DFT results

## cubic Pt(100) contact on orthorhombic BaTiO3(100)
r²SCAN+rVV10 with HSE06 band edges results
remark: this method failed a lab check: a barrier's change between two metals on one substrate
Ec − EF at the interface: 0.550 eV
EF − Ev at the interface: 2.97 eV

## I4/mcm Ba3SiO5(001) on P3221 SiO2(10-10), fit 2
r²SCAN+rVV10 results
shortest film–substrate distance: 1.57 Å

## GaAs0.875P0.125/Al0.9375Ga0.0625As on GaAs(001)
HSE06 + SOC results
conduction band offset (second layer relative to the first layer): 0.0530 eV
valence band offset (first layer relative to the second layer): 0.514 eV
calculated band gap Eg of the first layer: 1.40 eV
calculated band gap Eg of the second layer: 1.97 eV

## hexagonal Ru(10-10) with a tetragonal ZrH2(101) overlayer, lattice match 2
r²SCAN+rVV10 results
separation work: 3.83 J/m2
shortest film–substrate distance: 1.74 Å
contact potential difference Φ(film) − Φ(substrate): -0.868 eV

## CF on In2Se3-tet
HSE06 with r²SCAN's spin-orbit shift results
calculated band gap Eg of the bottom layer: 1.50 eV
calculated band gap Eg of the top layer: 4.91 eV

## P63/mmc BN(0001) on I-42d CuAlS2(101)
r²SCAN+rVV10 results
separation work: 0.261 J/m2
shortest film–substrate distance: 3.13 Å
interface dipole potential: -0.253 eV

## Fm-3m TiN(100) on F-43m GaN(100)
r²SCAN+rVV10 results
remark: this method failed a lab check: work of separation
separation work: 3.23 J/m2

## cubic InSb(110) with a cubic Pt(110) overlayer
r²SCAN+rVV10 results
shortest film–substrate distance: 2.53 Å
interface dipole potential: 1.07 eV

## Os2KO6 (P-1)
DFT-r2SCAN results
volume per atom: 12.4 Å3/atom
measured: Os2KO6 (Fd-3m): volume = 14.25 Å³/atom (diffraction)

## tetragonal Ca4Bi2O(001)/tetragonal Sr4As2O(001) heterojunction
r²SCAN+rVV10 with HSE06 band edges results
valence band offset (film relative to the substrate): 1.21 eV
conduction band offset (film relative to the substrate): 0.383 eV

## hexagonal Li3P(0001)/hexagonal Sc2O2S(0001) heterojunction
r²SCAN+rVV10 with HSE06 band edges results
valence band offset (film relative to the substrate): 2.23 eV
conduction band offset (film relative to the substrate): 0.270 eV

## La2O2Te (I4/mmm), partner: Al(111), face: (1 0 0)
r²SCAN+rVV10 results
adhesion energy per unit area on Al(111) calculated with r2SCAN+rVV10: 1.11 J/m2
r2SCAN+rVV10 wetting ratio with Al(111): 0.506
interface energy with Al(111) (r2SCAN+rVV10): 1.32 J/m2